Calculated properties

Within SCAN, orthorhombic CeRhAs [No. 62] is found to have an elastic modulus C33 of 228 GPa, an elastic modulus C44 of 36.9 GPa and an elastic modulus C66 of 42.1 GPa. Within r²SCAN0, orthorhombic bismuth sulfide is found to have an elastic modulus C33 of 54.2 GPa, an elastic modulus C44 of 30.6 GPa and an elastic modulus C66 of 4.0 GPa. half-Heusler ErPdBi was studied in LDA, where its elastic modulus C33 equals 159 GPa, its elastic modulus C44 equals 48.2 GPa and its elastic modulus C66 equals 48.2 GPa. Within r²SCAN+D4, wurtzite zinc sulfide [No. 186] is found to have an elastic modulus C33 of 155 GPa, an elastic modulus C44 of 29.6 GPa and an elastic modulus C66 of 34.5 GPa. When it is measured, the C33 is 140 GPa (single crystal, ultrasonic), the C44 is 28.6 GPa and the C66 is 32.4 GPa. Within vdW-DF-cx, cubic magnesium germanide is found to have an elastic modulus C33 of 112 GPa, an elastic modulus C44 of 43.7 GPa and an elastic modulus C66 of 43.7 GPa. In the lab, it shows a C44 of 46.5 GPa. Within PBE0, monoclinic NiSO4·H2O [No. 15] is found to have an elastic modulus C33 of 93.6 GPa, an elastic modulus C44 of 35.4 GPa and an elastic modulus C66 of 35.6 GPa. Within r²SCAN, rock-salt AgBr [Fm-3m] is found to have an elastic modulus C33 of 66.3 GPa, an elastic modulus C44 of 7.5 GPa and an elastic modulus C66 of 7.5 GPa. Experimentally, it has a C44 of 7.28 GPa (rock salt, single crystal). CuInTe2 [I-42d] was studied in SCAN, where its elastic modulus C33 equals 67.0 GPa, its elastic modulus C44 equals 30.2 GPa and its elastic modulus C66 equals 30.7 GPa.